PBEsol gives rhombohedral SnZr₂B (space group R-3m, No. 166) (remark: doubtful) a mean Fermi velocity of 5.658 10⁵ m/s.
r²SCAN predicts that tetragonal W₂BaO₄ (space group I4₁/amd, No. 141) has a volume of 12.9 Å³ per atom.
PBEsol gives tetragonal Al₂Co (space group I4/mmm, No. 139) (remark: without LO-TO splitting) a top optical phonon of 468 cm⁻¹.
HSE12s predicts that triclinic Ni₉Nb₄Ti₂ (space group P-1, No. 2) has a density of states within about 0.4 eV of the Fermi level of 0.674 states/eV per atom.
r²SCAN gives MnPt2 (space group Pnma) a net moment of 0.00 μB per atom.
r²SCAN predicts that cubic SnAu₂ (space group Fm-3m, No. 225) (remark: doubtful) has a density of 12.76 g/cm³.
r²SCAN predicts that PtCuAl6 (space group P4/mmm) has a lattice constant a of 3.951 Å, a lattice constant c of 7.647 Å, a density of 5.850 g/cm³, a mean distance to the nearest neighbour of 2.671 Å, a shortest distance from Al to its first shell of neighbours of 2.631 Å and a longest distance from Al to its first shell of neighbours of 2.873 Å.
HSE06 predicts that trigonal Zn₄CdMgSe₆ (space group P3m1, No. 156) has a calculated smallest direct gap of 2.030 eV and a hole mass (harmonic mean over directions) of 0.481 m_e.
HSE06+D3(BJ) gives TeSe3O8 (space group Pm) an onset of strong absorption (10 per μm) of 5.188 eV, a reflectance at 589 nm of 12.42 %, a refractive index at 589 nm of 2.089, an extinction coefficient at 589 nm of 0.000, a refractive index at 193 nm of 2.515 and an extinction coefficient at 193 nm of 1.238.
HSE06+D3 predicts that monoclinic C₄H₄O₂ (space group P2₁, No. 4) has a lattice constant a of 3.858 Å, a lattice constant b of 7.066 Å, a lattice constant c of 7.634 Å, a density of 1.368 g/cm³, a mean distance to the nearest neighbour of 1.124 Å and a β of the conventional cell of 101.3 °. In experiments on it, a = 3.942, b = 7.11, c = 7.878 Å (single crystal, 298 K, single-crystal X-ray diffraction, on the paper's own axes).
r2SCAN+rVV10 predicts that monoclinic C₁₀H₂₄N₂NiO₆ (space group C2, No. 5) (at 2 GPa) has a lattice constant a of 9.313 Å, a lattice constant b of 5.904 Å, a lattice constant c of 12.52 Å, a density of 1.675 g/cm³, a mean distance to the nearest neighbour of 1.111 Å and a shortest distance from Ni to its first shell of neighbours of 2.025 Å. Experiment gives C10H24N2NiO6 (C2) a = 9.85, b = 6.428, c = 13.097 Å (single crystal, 150 K, single-crystal X-ray diffraction, on the paper's own axes).
LDA gives monoclinic In₂Ru₈Sc₅Hf (space group P2/m, No. 10) a density of states within about 0.4 eV of the Fermi level of 0.855 states/eV per atom.
PBEsol predicts that tetragonal ZnMn (space group P4/mmm, No. 123) (FM configuration) has a density of states within about 0.4 eV of the Fermi level of 0.758 states/eV per atom, a spin polarisation near the Fermi level of -36.22 % and a largest spin moment on one atom of 2.799 μB. In the lab, Mn0.50Zn0.50 (alloy, β1, CsCl type, Pm-3m) shows an ordered moment of 3.4 μB (for Mn, canted, total Mn moment, neutron diffraction).
r²SCAN gives tetragonal AlFe₃V₂ (space group P4/mmm, No. 123) (remark: doubtful) a density of states within about 0.2 eV of the Fermi level of 0.797 states/eV per atom, a spin polarisation near the Fermi level of -2.27 % and a largest spin moment on one atom of 1.552 μB.
LDA predicts that trigonal ZnPbTe₂ (space group P3m1, No. 156) has a hole mass (harmonic mean over directions) of 0.405 m_e.
MACE-MPA-0 (machine-learned potential) gives Mn2Co3Au3 (space group Pmmm) a shear modulus (Hill average) of 60.09 GPa, a Young's modulus (Hill average) of 158.7 GPa, a Poisson's ratio (Hill average) of 0.321, a longitudinal speed of sound in a polycrystal of 4.248 km/s, a transverse speed of sound in a polycrystal of 2.182 km/s and an elastic Debye temperature of 298.8 K.